| compound | symmetry | system | method | atomic volume [Å³/atom] | experiment |
|---|---|---|---|---|---|
| W<sub>3</sub>H<sub>8</sub> (tungsten hydride) | Cmmm | - | PET-OMAD-S (machine-learned potential) | 8.1 | - |
| Cs2LiAsI6 | P4/mmm | +3% biaxial strain in the (001) plane | PET-MAD-S 1.6 (machine-learned potential) | 42.0 | - |
| InGaAl2S5O | P1 | - | DFT-PBEsol | 18.7 | - |
| MgZn3O4 | Cm | - | DFT-PBEsol | 11.9 | - |
| HfV2W3 | Cmmm | - | SevenNet-l3i5 (machine-learned potential) | 16.2 | - |
| trigonal elemental selenium | - | - | rev-vdW-DF2 | 25.2 | volume = 27.26 Å³/atom (diffraction) |
| SnGeSi<sub>2</sub>O<sub>8</sub> | Pmmm | - | PET-MAD-S 1.6+D3(BJ) (machine-learned potential) | 9.2 | - |
| ZrSi2O6 | C2 | - | r2SCAN+D3(BJ) | 14.8 | - |
| InGaO<sub>3</sub> (indium gallium oxide) | R32 | biaxial ε<sub>∥</sub> = -2.4%, (0001) plane | RPBE | 11.8 | unstrained InGaO3 (P63/mmc): volume = 11.42 Å³/atom (diffraction) |
| Hf<sub>2</sub>SeSCl<sub>4</sub> | P4/mmm | - | PET-MAD-S 1.6 (machine-learned potential) | 31.3 | - |
| In<sub>4</sub>Ga<sub>4</sub>SSe<sub>7</sub> | P3m1 | biaxial ε<sub>∥</sub> = -0.75%, (0001) plane | SevenNet-l3i5+D3(BJ) (machine-learned potential) | 26.6 | - |
| ordered InAs<sub>0.5</sub>Sb<sub>0.5</sub> | P-4m2 | - | DFT-PBE | 33.0 | - |
| ordered In<sub>0.25</sub>Ga<sub>0.75</sub>As | Amm2 | - | PET-OMat-S (machine-learned potential) | 25.3 | - |
| Ta2TiVC4 | C2/m | +2% uniaxial strain along [010] | DFT-PBEsol | 10.3 | - |
| LaRu<sub>3</sub>Si<sub>2</sub> (lanthanum ruthenium silicide) | P6/mmm | biaxial ε<sub>∥</sub> = +4.5%, (0001) plane | PET-MAD-S 1.6 (machine-learned potential) | 16.6 | unstrained LaRu3Si2 (P63/m): volume = 16.55 Å³/atom (diffraction) |
| yttrium manganate | R-3c | - | MACE-MPA-0 (machine-learned potential) | 11.7 | YMnO3 (P63cm): volume = 12.37 Å³/atom (180 K, diffraction) |
| CuH | P63mc | +2% biaxial strain in the (10-10) plane | DFT-PBEsol | 7.9 | unstrained CuH (P63mc): volume = 8.36 Å³/atom (diffraction) |
| Os | P63/mmc | - | PBE+rVV10L | 14.2 | volume = 13.99 Å³/atom (diffraction) |
| ordered HgS0.25Se0.25Te0.5 | P-42m | - | PET-OMat-S+D3(BJ) (machine-learned potential) | 31.4 | - |
| B6N5As | R32 | at 1.5 GPa | GFN1-xTB (tight binding) | 9.2 | - |
| spinel lithium zinc niobate | - | +1.6% [001] uniaxial strain | DFT-PBEsol | 11.0 | unstrained LiZnNbO4 (P4122): volume = 11.07 Å³/atom (293 K, diffraction) |
| orthorhombic copper germanium selenide | Imm2 | biaxial ε<sub>∥</sub> = -1%, (001) plane | DFT-PBE | 22.3 | unstrained Cu2GeSe3 (Cc): volume = 21.48 Å³/atom (293 K, diffraction) |
| ordered Mg<sub>0.125</sub>Zn<sub>0.875</sub>O | C2/m | biaxial ε<sub>∥</sub> = -0.5%, (001) plane | DFT-PBEsol | 9.7 | - |
| IrPt<sub>3</sub>Si<sub>4</sub> (iridium platinum silicide) | Pm | - | DFT-PBE | 15.1 | - |